DFT results

Ti3TaO (Pm-3m) by LDA+U -> cell volume per atom 14.4 A^3/atom
cesium potassium beryllium arsenide (Cs2K2BeAs2) (R-3m, #166) by PET-MAD-S 1.6 (machine-learned potential) -> cell volume per atom 38.9 A^3/atom
Ti-Ni compound Ti3Ni (P4/mmm, #123) by DFT (PBEsol) -> cell volume per atom 14.7 A^3/atom
ordered In0.8Ga0.2N (I-4, #82) by PET-MAD-S 1.6 (machine-learned potential) -> cell volume per atom 14.7 A^3/atom
Ba-Ir-Cu compound Ba2IrCu (R3m, #160) by SevenNet-0 (machine-learned potential) -> cell volume per atom 36.4 A^3/atom
Ga2SbTe3Se (Cm, #8) by r2SCAN meta-GGA -> cell volume per atom 31.2 A^3/atom
Zn2TiPbO6 (R3) by HSE06 hybrid DFT -> cell volume per atom 11.2 A^3/atom
ordered V3Mo0.5W1.5 (Amm2, #38) by r2SCAN meta-GGA -> cell volume per atom 14.2 A^3/atom
Ta-Au compound TaAu (P4/nmm, #129), -2.4% uniaxial strain along [100] by DFT (PBEsol) -> cell volume per atom 17.1 A^3/atom
ordered CaGaAlSe3.5S0.5 (Pm, #6) by r2SCAN meta-GGA -> cell volume per atom 25.9 A^3/atom
SrIn2O4 (Pnma), -1.6% biaxial strain in the (001) plane by r2SCAN meta-GGA -> cell volume per atom 13.0 A^3/atom [observed: unstrained SrIn2O4 (Pnma): volume 13.10 Å³/atom (diffraction)]
MgMoNi2C (P4/mmm) by DFT-LDA -> cell volume per atom 11.8 A^3/atom
KAgO2 (Pmmm) by DFT (PBEsol) -> cell volume per atom 15.5 A^3/atom
ordered Mg0.25Zn0.25Cd0.5Te (Cm, #8) by HSE06 hybrid DFT -> cell volume per atom 33.3 A^3/atom
CdAlSbSe (R3m), -2% biaxial strain in the (0001) plane by MACE-MPA-0+D3(BJ) (machine-learned potential) -> cell volume per atom 27.8 A^3/atom
2H-ScCuO2 (P63/mmc) by r2SCAN meta-GGA -> cell volume per atom 12.8 A^3/atom [observed: volume 12.78 Å³/atom (11 K, diffraction)]